[r²SCANh] ZnCd2HgS4 (P-42m): volume = 23.9 A^3/atom
[r²SCAN+D3(BJ)-ATM] Zn2BeSeTe2 (P63mc): volume = 24.3 A^3/atom
[r2SCAN] MoVP2 (Pmc21), (2,2) superlattice: volume = 13.8 A^3/atom
[HSE12] K2TeBr3Cl3 (Cm): volume = 33.6 A^3/atom
[HSE06] Hg3SSeTe (Cm): volume = 30.1 A^3/atom
[PET-OMat-S (machine-learned potential)] Ni3Ru3MoNb2W3 (P-1): volume = 14.5 A^3/atom
[PBEsol] ZrMgO3 (R-3): volume = 11.5 A^3/atom
[GFN1-xTB (tight binding)] ZnBe3SeTe3 (Pm), (100) biaxial strain, ε = -1%: volume = 21.8 A^3/atom
[HISS] In4AlN5 (R3m), -3% uniaxial strain along [1-100]: volume = 14.0 A^3/atom
[PET-MAD-S 1.6 (machine-learned potential)] Al4GaAuSc (P4/mmm): volume = 17.7 A^3/atom
[HISS] Sc2Ag2AlIn (Pm): volume = 20.0 A^3/atom
[rVV10] BiIn4Sb3S4 (P1): volume = 30.4 A^3/atom
[PBEsol] InNa2SbI6 (R3): volume = 39.7 A^3/atom
[optB88-vdW] TlKS2 (I4/mcm): volume = 26.2 A^3/atom
[PBEsol] CaAgO2 (C2/m): volume = 13.1 A^3/atom
[HSEsol] SnGe2C (R3m), external pressure of 6 GPa: volume = 17.8 A^3/atom
[HSE06] InLa3O (P4/mmm): volume = 26.2 A^3/atom
[r2SCAN] Al4CdAs4S (R3m), (10-10) biaxial strain, ε = -0.5%: volume = 23.1 A^3/atom
[PBEsol] ZnMg2O3 (I4/mmm), [110] axis strained uniaxially by -2.4%: volume = 9.4 A^3/atom
[r2SCAN] 4H-SiC, [11-20] axis strained uniaxially by +1.6%: volume = 10.4 A^3/atom [expt.: unstrained SiC (R3m): volume = 10.33 Å³/atom (diffraction)]
[PBEsol] Cd2Mg2STe3 (Cm), external pressure of 1.5 GPa: volume = 29.9 A^3/atom
[PET-OMat-S (machine-learned potential)] Pd3Ni3Na4 (Cm): volume = 19.3 A^3/atom
[PET-OMat-S (machine-learned potential)] AlB2P3 (P3m1): volume = 14.5 A^3/atom
[r²SCAN+D3(BJ)] 1T-TiSe2, [11-20] axis strained uniaxially by +2.4%: volume = 22.0 A^3/atom [expt.: unstrained TiSe2 (P-3m1): volume = 21.80 Å³/atom (diffraction)]
[r2SCAN] In2YKCl6 (R3): volume = 32.9 A^3/atom
[BEEF-vdW] AlPt2Mg (P4/mmm): volume = 15.3 A^3/atom
[LDA] In2AgNiPd (P3m1), external pressure of 8 GPa: volume = 16.3 A^3/atom
[HSE06] Rh2MgYGe2 (P-3m1): volume = 17.3 A^3/atom
[HSE06] WO3 (P-421m), +0.75% biaxial strain in the (001) plane: volume = 13.9 A^3/atom [expt.: unstrained WO3 (P21/c): volume = 13.24 Å³/atom (diffraction)]
[HSE06] CdCu2SiSeTe3 (Cm), [100] axis strained uniaxially by -3%: volume = 26.5 A^3/atom
[BEEF-vdW] AlGaCd2Ca (C2): volume = 23.5 A^3/atom
[PET-OMAD-S (machine-learned potential)] PbSnSe2 (P4/mmm), +0.8% biaxial strain in the (001) plane: volume = 27.8 A^3/atom